First-principles data

formula; space group; functional; remark; volume [Å3/atom]; experiment
K5LiSbAs; R3m; DFT-HSE06; -; 35; -
Au3AgMg6Ba; Amm2; DFT-PBEsol; -; 21; -
AlZnNi4; C2/m; DFT-r2SCAN; -; 11; -
1T-niobium diselenide; -; r²SCAN+rVV10; -; 22; NbSe2 (P-6m2): volume = 22.24 Å³/atom (diffraction)
HfCdF6; Fm-3m; r²SCAN+D3(BJ)-ATM; -; 19; -
BaSrOsRhO6; R3; OFR2; -; 13; -
Cs5HF4; I4/m; PET-MAD-S 1.6 (machine-learned potential); -; 28; -
PdTeO3; C2/m; rVV10; doubtful: a reported test of magnetic order or of stability may not show what is said of it; 14; -
SnZnCs2Te4; I-42m; DFT-PBEsol; -; 37; -
NiNbTaSi2; Cm; DFT-r2SCAN; -; 14; -
TiFeIrIn; F-43m; DFT-PBEsol; -; 15; -
PdNi3Co4Fe2; P1; DFT-PBEsol; -; 11; -
In3RhCa2; P6_3/mmc; PET-OMat-S (machine-learned potential); -; 24; -
LaBaNO; Pca2_1; DFT-r2SCAN; -; 23; -
ordered TaSi1.5Ge0.5; Amm2; PET-OMat-S (machine-learned potential); -; 15; -
Ba6SiGeO2; I-42m; DFT-HSE06; -; 31; -
CrFeSi; F-43m; DFT-r2SCAN; -; 12; -
CsTe; Pbam; SG4; -; 43; -
RbCsTeCl4Br2; I-4m2; DFT-PBEsol; -; 32; -
W3Nb2Ta; P4/mmm; DFT-PBEsol; -; 16; -
L12 GaFe3; Pm-3m; r²SCAN+rVV10; -; 12; volume = 12.45 Å³/atom (diffraction)
TaMoS3Se; Pmc21; rVV10; -; 20; -
Pb3SnOs4V4Li4; P-43m; PET-MAD-S 1.6+D3(BJ) (machine-learned potential); -; 15; -
CuRhMg5; C2/m; DFT-HSE06; -; 19; -